monoclinic HfC$_{2}$N$_{4}$ [C2/c] by r2SCAN+rVV10 => E$_{f}$ -0.62 eV atom⁻¹
BaSn2P2 [R-3m] by r2SCAN+rVV10 => E$_{f}$ -0.61 eV atom⁻¹
trigonal Hf$_{3}$ScNi$_{3}$TlTe$_{8}$ [P3m1] by r2SCAN => E$_{f}$ -0.86 eV atom⁻¹
orthorhombic Sn$_{4}$Ac$_{8}$O$_{3}$ [Pmm2] by r2SCAN+rVV10 => E$_{f}$ -1.75 eV atom⁻¹
monoclinic ordered Sn$_{0.5}$Ge$_{0.5}$Se [Cm] by r2SCAN => E$_{f}$ -0.28 eV atom⁻¹
rhombohedral Be$_{2}$GeO$_{4}$ [R-3] by r2SCAN => E$_{f}$ -2.49 eV atom⁻¹
tetragonal Nb$_{2}$Ge [I4/mmm] by PBEsol => E$_{f}$ -0.41 eV atom⁻¹
trigonal Ti$_{3}$C$_{2}$H [P-3m1] by r2SCAN => E$_{f}$ -0.84 eV atom⁻¹
monoclinic SbAs$_{2}$Se$_{6}$ [C2/c] by r2SCAN+rVV10 => E$_{f}$ -0.05 eV atom⁻¹
orthorhombic WSi$_{2}$ [C222] by r2SCAN => E$_{f}$ -0.28 eV atom⁻¹ [lab value: WSi2 (I4/mmm): formation enthalpy = -92.885 kJ/mol]
tetragonal TiOF [P4/mmm] by r2SCAN => E$_{f}$ -3.40 eV atom⁻¹
hexagonal KF [P6$_{3}$/mmc] by r2SCAN => E$_{f}$ -2.89 eV atom⁻¹ [lab value: KF (Fm-3m): formation enthalpy = -567 kJ/mol (298.15 K, National Bureau of Standards evaluated thermochemical data)]
hexagonal Hf$_{2}$B$_{2}$Bi [P-6m2] by r2SCAN => E$_{f}$ -0.58 eV atom⁻¹
monoclinic ordered NiTa$_{0.25}$Nb$_{0.75}$SbO$_{6}$ [P2] by r2SCAN+U => E$_{f}$ -2.14 eV atom⁻¹
monoclinic SnMg$_{3}$Li$_{2}$S$_{6}$ [C2/m] by r2SCAN => E$_{f}$ -1.34 eV atom⁻¹
Ge2SiAs [R-3m] by r2SCAN+D4 => E$_{f}$ 0.00 eV atom⁻¹
Li3Ti4O8 [P-4m2] by r2SCAN => E$_{f}$ -2.96 eV atom⁻¹
orthorhombic Ga$_{3}$Te$_{2}$Se [Cmcm] by r2SCAN+rVV10 => E$_{f}$ -0.49 eV atom⁻¹
orthorhombic Rb$_{3}$Te [Pnma] by r2SCAN => E$_{f}$ -0.81 eV atom⁻¹
Hf9Ti2Sn5O32 [P2] by r2SCAN => E$_{f}$ -3.10 eV atom⁻¹
La2Y2O5 [R-3m] by r2SCAN => E$_{f}$ -3.46 eV atom⁻¹
EuPd3Se4 [Pm-3n] by r2SCAN => E$_{f}$ -0.88 eV atom⁻¹
KLuMg6S8 [R-3m] by HSE06 => E$_{f}$ -1.68 eV atom⁻¹
tetragonal Be$_{3}$Au$_{4}$ [I4/mmm] by r2SCAN => E$_{f}$ -0.12 eV atom⁻¹
cubic Pd$_{2}$ScGe [Fm-3m] by PBEsol => E$_{f}$ -0.82 eV atom⁻¹
orthorhombic TiAcO$_{3}$ [Pnma] by r2SCAN => E$_{f}$ -3.51 eV atom⁻¹
hexagonal Pd$_{2}$Ru$_{9}$Li [P-6m2] by r2SCAN => E$_{f}$ -0.03 eV atom⁻¹
trigonal V$_{2}$HfMgN$_{4}$ [P-3m1] by r2SCAN => E$_{f}$ -1.31 eV atom⁻¹
monoclinic ordered Cs$_{1.5}$Na$_{0.5}$PdC$_{2}$ [Cm] by r2SCAN => E$_{f}$ 0.00 eV atom⁻¹
orthorhombic TaO$_{5}$P [Imm2] by r2SCAN => E$_{f}$ -2.78 eV atom⁻¹
rhombohedral ScNdTe$_{2}$ [R-3m] by r2SCAN => E$_{f}$ -1.46 eV atom⁻¹
tetragonal Be$_{3}$AgCu$_{5}$Li [P4mm] by r2SCAN => E$_{f}$ -0.06 eV atom⁻¹